DFT results

Task: estimate the PBE0@PBE result for Ge2N4Si [Cc] (+0.75% biaxial strain in the (001) plane).
Answer: computed smallest direct gap 4.810 eV

Task: estimate the Stillinger-Weber (force field) result for CdS2Zn [P3m1].
Answer: volume 22.2 Å³ per atom

In experiments on unstrained AlP (zincblende, F-43m), the smallest direct gap is 3.63 eV (4 K, optical).
Task: estimate the DFT-LDA result for zinc-blende aluminum monophosphide (-0.8% biaxial strain in the (001) plane).
Answer: computed smallest direct gap 2.905 eV

Q: What does PBE+U give for GdMnGe2O7 [Cmme]?
A: The computed gap between filled and empty bands at the mesh's k-points, which can be wider than the band gap (0 if under 0.1 eV) is 1.38 eV.

Task: estimate the PET-OMat-S (machine-learned potential) result for Ti2SiGe [P2/m] (-2.4% uniaxial strain along [100]).
Answer: energy relative to the unstrained cell 3.627 meV/atom and uniaxial stress, positive in tension -3.331 GPa

Experimentally, BN (P63/mmc) has a band gap of 6.4 eV (hexagonal, approximate).
Q: What does HSE06@PBE give for h-boron nitride (started as P63/mmc)?
A: The computed band gap is 4.81 eV.

Q: What does DFT (PBEsol) give for LiNbO3 (lithium metaniobate) [C2/m] (+1% biaxial strain in the (001) plane, other dimensions held)?
A: The hole mass (harmonic mean over directions) is 1.488 m_e, the energy relative to the unstrained cell is 1.656 meV/atom and the mean in-plane stress, positive in tension is 2.682 GPa.

Task: estimate the DFT (PBEsol) result for AlCoRuTa [P4mm] (+1.5% biaxial strain in the (001) plane, other dimensions held).
Answer: lowest optical phonon at the zone centre (negative if imaginary) 133.1 cm⁻¹

Task: estimate the SevenNet-l3i5 (machine-learned potential) result for GeHgMg2O4 [R3m] (remark: doubtful: it relaxed to a cell whose proportions differ from the given one's by over 8%; without LO-TO splitting).
Answer: highest zone-center phonon frequency 560 cm⁻¹

Task: estimate the PET-MAD-S 1.6 (machine-learned potential) result for AlGaP2 [P3m1].
Answer: volume 20.4 Å³ per atom

Task: estimate the DFT (r2SCAN) result for LaP12Ru4 [Im-3] (-2.4% biaxial strain in the (111) plane, other dimensions held).
Answer: density of states within about 0.4 eV of the Fermi level 0.174 states/eV per atom, energy relative to the unstrained cell 25.29 meV/atom and mean in-plane stress, positive in tension -11.39 GPa

Q: What does EAM (force field) give for Al4TiW [Amm2] (+1% uniaxial strain along [001])?
A: The energy relative to the unstrained cell is 0.186 meV/atom and the uniaxial stress, positive in tension is 0.372 GPa.

Task: estimate the AM05 result for SiW2 [Ibam].
Answer: volume 14.2 Å³ per atom

Q: What does DFT (PBEsol) give for GeO2 (germanium(IV) oxide) [Pccn] (+1.5% biaxial strain in the (001) plane) (remark: doubtful)?
A: The hole mass (harmonic mean over directions) is 2.565 m_e.

Q: What does CHGNet 0.3.0 (machine-learned potential) give for HfMoO8Zr2 [Pmm2]?
A: The lowest optical phonon at the zone centre (negative if imaginary) is -76.51 cm⁻¹.

Q: What does MACE-MPA-0 (machine-learned potential) give for N2VZr [P-6m2]?
A: The formation energy is -1.26 eV per atom.

Task: estimate the GFN1-xTB (tight binding) result for C4Si3Zr [P3m1].
Answer: volume 12.8 Å³ per atom

Task: estimate the revPBE result for AlAu2Sn [P-6m2] (-1.5% uniaxial strain along [0001]) (remark: without LO-TO splitting).
Answer: highest zone-center phonon frequency 184 cm⁻¹

Task: estimate the DFT (r2SCAN) result for zinc-blende CdTe [F-43m] (-1.6% uniaxial strain along [001]).
Answer: energy relative to the unstrained cell 0.652 meV/atom and uniaxial stress, positive in tension -0.360 GPa

Task: estimate the DFT (PBEsol) result for defect chalcopyrite ZnGa2S4 [I-4] (-0.5% uniaxial strain along [100]).
Answer: mean electron effective mass 0.22 electron masses

Q: What does DFT-LDA give for a sheet of SnGeSeTe?
A: The computed band gap is 0.56 eV.

Q: What does DFT (PBEsol) give for AlO6Sc3 [Cm]?
A: The formation energy is -3.41 eV per atom.

Task: estimate the DFT (PBE) result for La2Mn3AuSi4 [P-4m2].
Answer: density of states within about 0.2 eV of the Fermi level 0.692 states/eV per atom, spin polarisation near the Fermi level -19.60 % and largest spin moment on one atom 2.792 μB

Q: What does mBJ give for chalcopyrite ZnSiAs2 [I-42d] (-2% biaxial strain in the (100) plane)?
A: The hole mass (harmonic mean over directions) is 0.239 m_e.

In the lab, unstrained NaNbO3 (Pbcm) shows a band gap of 3.4 eV (photoconductivity).
Q: What does RPBE give for NaNbO3 (sodium metaniobate) [R3m] (+0.8% biaxial strain in the (0001) plane)?
A: The computed band gap is 2.37 eV.

Task: estimate the DFT (PBE) result for Br2Cs4I3Rb [P4/mmm].
Answer: formation energy -1.71 eV per atom

Q: What does DFT (PBE) give for Mg2N2Sr [P-3m1]?
A: The lowest optical phonon at the zone centre (negative if imaginary) is 133.0 cm⁻¹.

Task: estimate the EAM (force field) result for MoCoAl10 [R-3] (-0.5% uniaxial strain along [1-100]) (remark: doubtful: it relaxed to a cell whose proportions differ from the given one's by over 8%).
Answer: volume 16.3 Å³ per atom

Task: estimate the DFT (PBEsol) result for FLaMg2Te3 [P-6m2].
Answer: formation energy -1.66 eV per atom

Task: estimate the DFT (PBEsol) result for HfZrO4 (hafnium zirconate) [P21] (+1.5% biaxial strain in the (010) plane).
Answer: energy relative to the unstrained cell 6.555 meV/atom and mean in-plane stress, positive in tension 6.492 GPa

When LiZnN (F-43m) is measured, the band gap is 1.91 eV (at an unstated temperature).
Task: estimate the r²SCAN0 result for LiZnN [F-43m].
Answer: computed band gap 3.17 eV

Q: What does PBE+D3(BJ) give for Ga3InS2Se2 [P3m1]?
A: The formation energy is -0.59 eV per atom.